Computed values

RbAuSe in Cmcm / GW (G₀W₀@PBE) / theoretical E_gap: 2.95 eV
Hf1 O6 Ti2 in C2, no. 5 / HSE06 / theoretical E_gap: 5.29 eV
NaO (sodium peroxide) in P-62m, no. 189 / PBE0@PBE / theoretical E_gap: 4.58 eV
ordered ZnSe0.5Te0.5 in Pmmm, no. 47 / HSEsol / theoretical E_gap: 0.00 eV [experimental value: ZnSe0.5Te0.5 (alloy, F-43m): band gap = 2.12 eV]
ordered W0.5Mo0.5Se1.5Te0.5, free-standing 2D crystal, +1.5% uniaxial strain in its plane, at right angles to a shortest lattice vector, other dimensions held / PBEsol / theoretical E_gap: 1.32 eV
Sr2ZrVO6 in P4/mmm / HSE06 / theoretical E_gap: 0.00 eV
H-phase Ti2AlN / PBE / theoretical E_gap: 0.00 eV [experimental value: band gap = 0 eV (MAX phase, a metal, no gap)]
Al1 B1 Sb2 in R3m, no. 160, at 3 GPa / r2SCAN (remark: doubtful: the gap is so narrow that the bands may be crossed or inverted) / theoretical E_gap: 0.03 eV
ordered Hg0.25Zn0.75S in P3m1, no. 156, +1.5% biaxial strain in the (0001) plane / LDA / theoretical E_gap: 0.73 eV
AuSbTe2 in P3m1 / r2SCAN / theoretical E_gap: 0.00 eV
Cs2 Li1 O4 V1 in Cmc21, no. 36, +2% biaxial strain in the (001) plane / PBE+U / theoretical E_gap: 4.25 eV [experimental value: unstrained Cs2 Li1 O4 V1 (orthorhombic Cmc21): band gap = 3.7 eV (powder, UV-vis-NIR diffuse reflectance)]
ordered Li2Mg0.5Zn0.5Si0.5Ge0.5O4 in Pm, no. 6 / PBE / theoretical E_gap: 3.90 eV
ordered ZrS1.5Te0.5 in P3m1, no. 156, on the lattice of Mo2S3Te / r²SCAN+rVV10 / theoretical E_gap: 0.00 eV
PbSi4Ge5 in I-4m2, +2% biaxial strain in the (001) plane, other dimensions held / PBE / theoretical E_gap: 0.00 eV
Nb2C (diniobium carbide) in P-3m1, no. 164, +2.4% biaxial strain in the (0001) plane / PBEsol / theoretical E_gap: 0.00 eV [experimental value: unstrained NbC0.5 (alloy, orthorhombic): band gap = 0 eV (a metal, no gap)]
Si4GeC3 in P-43m, -0.5% uniaxial strain along [111] / LAK / theoretical E_gap: 0.00 eV
BiSb (bismuth antimonide) in P4/mmm, no. 123, started as Pm / HSE03 / theoretical E_gap: 0.00 eV
Ge1 Se6 Sr1 Te1 in P312, no. 149 / r²SCAN+D3(BJ) / theoretical E_gap: 0.00 eV
BaRuO3 (barium ruthenate) in Cmmm, no. 65, on the lattice of SrRuO3 / PBE / theoretical E_gap: 0.00 eV
MoCSi in I4mm, +1.6% biaxial strain in the (001) plane, other dimensions held / PBEsol / theoretical E_gap: 0.00 eV
Ge2 Mo1 Nb1 Si6 W2 in Pm, no. 6, +2% biaxial strain in the (001) plane / PBE / theoretical E_gap: 0.00 eV
TiSi4C5 in R3m / r2SCAN / theoretical E_gap: 1.32 eV
Co3 Cu3 Ni1 Zn1 in P-6m2, no. 187 / LDA (VWN) / theoretical E_gap: 0.00 eV
C2 Pb1 Si1 in P-4m2, no. 115 / r²SCAN+rVV10 / theoretical E_gap: 1.08 eV